DFT results

Formula; Space group; Theory; Bulk modulus [GPa]; expt.
half-Heusler ScNiSb; F-43m; r2SCAN meta-GGA; 113; -
NaCdAlF6; Pnma; r2SCAN meta-GGA; 65; -
cubic Zn₃MoZr₄; Im-3m; r2SCAN meta-GGA; 124; -
tetragonal Sc₅GeTe₄; I4/m; r2SCAN+rVV10; 69; -
CrB-type scandium monosilicide; Cmcm; r2SCAN meta-GGA; 107; -
D019 trititanium aluminide; -; r2SCAN meta-GGA; 121; bulk modulus 113 GPa
monoclinic tricalcium tellurate; P2₁/c; r2SCAN meta-GGA; 126; -
ZrIrGe; Pnma; r2SCAN meta-GGA; 200; -